| Crystal | Symmetry | experiment | Theory | Volume per atom [Å^3/atom] |
|---|---|---|---|---|
| β-HgS | F-43m | volume = 25.05 Å³/atom (diffraction) | revPBE | 28 |
| rhombohedral TiBaO3 | R3m, #160 | volume = 12.83 Å³/atom (diffraction) | DFT-PBE | 13 |
| NbS2 | P63/mmc, #194 | - | PBE+D3(BJ) | 18 |
| Mg5ZnO6 | P31m | - | DFT-PBE | 12 |
| zincblende InSb | F-43m, #216 | volume = 34.12 Å³/atom (diffraction) | r²SCAN+D4 | 35 |
| GaAl3In4O12 | R3, #146 | - | DFT-PBE | 11 |
| Al2Ge2O7 | C2/c | volume = 11.39 Å³/atom (diffraction) | rigid-ion Morse (force field) | 11 |
| K3CsCl4 | Im-3m, #229 | - | DFT-r2SCAN | 30 |
| NbAlO4 | Cmmm, #65 | - | DFT (LDA) | 10 |
| I-WCu2S4 | I-42m, #121 | - | PET-OMAD-S+D3(BJ) (machine-learned potential) | 19 |
| AlCu | R-3m | AlCu (C2/m): volume = 14.03 Å³/atom (diffraction) | EAM (force field) | 13 |
| Nb6GaGe | Pm-3 | - | DFT-r2SCAN | 17 |
| Zn3CdSe4 | Cm, #8 | - | DFT-PBE | 25 |
| FeS | P4/nmm, #129 | volume = 16.98 Å³/atom (diffraction) | r²SCAN+rVV10 | 16 |
| Na4O12IBr3 | R3, #146 | - | DFT-PBEsol | 15 |
| orthorhombic NaBF4 | - | volume = 12.11 Å³/atom (diffraction) | DFT-PBE | 13 |
| WNbCN | P3m1, #156 | - | DFT-r2SCAN | 11 |
| NiCoFe2 | P4/mmm, #123 | - | DFT-PBEsol | 11 |
| Bi2CdO6 | Pmn21, #31 | Bi2CdO6 (P321): volume = 13.93 Å³/atom (diffraction) | DFT-PBEsol | 14 |
| zincblende InP | - | volume = 25.27 Å³/atom (diffraction) | GFN1-xTB (tight binding) | 27 |
| MoWNbS6 | Cm, #8 | - | PBE+D3(BJ) | 17 |
| In | Fm-3m, #225 | In (I4/mmm): volume = 26.14 Å³/atom (diffraction) | TPSS | 26 |
| LiNaSe2 | P3m1, #156 | - | revPBE | 25 |
| ScBN2 | C2/m, #12 | - | SevenNet-0 (machine-learned potential) | 9 |